Simulation summary

* TiMoS4 [P2/m], +2% biaxial strain in the (001) plane: PBE+D3(BJ) volume 18.4 Å³ per atom
* W2Mo [Fmmm], -0.75% uniaxial strain along [010]: DFT-PBEsol volume 15.6 Å³ per atom
* NiCo2Se4 [Fd-3m], under biaxial strain of -2% in the (001) plane: DFT-PBEsol volume 16.0 Å³ per atom
* Bi8Te9 [R-3m]: rVV10 volume 36.2 Å³ per atom; vs observed: volume = 34.02 Å³/atom (diffraction)
* Sn6GeSi9 [R3m]: DFT-PBEsol volume 26.0 Å³ per atom
* Co2AgAl [P-6m2]: MACE-MPA-0 (machine-learned potential) volume 13.4 Å³ per atom
* Ag5Pb2O6 [P-31m]: PET-OMat-S (machine-learned potential) volume 15.8 Å³ per atom; vs observed: volume = 15.03 Å³/atom (diffraction)
* CdHgSSe [R3m]: LAK volume 29.0 Å³ per atom
* Ga3InSb4 [P3m1]: DFT-r2SCAN volume 30.4 Å³ per atom
* ZnLa2P2Te [P-6m2], +0.75% biaxial strain in the (0001) plane: PET-MAD-S 1.6 (machine-learned potential) volume 34.1 Å³ per atom
* BiScO3 [R3c]: DFT-PBEsol volume 13.5 Å³ per atom; vs observed: BiScO3 (C2): volume = 13.73 Å³/atom (diffraction)
* MnTi2SnO6 [R3], under biaxial strain of -1% in the (0001) plane: DFT-PBEsol volume 11.2 Å³ per atom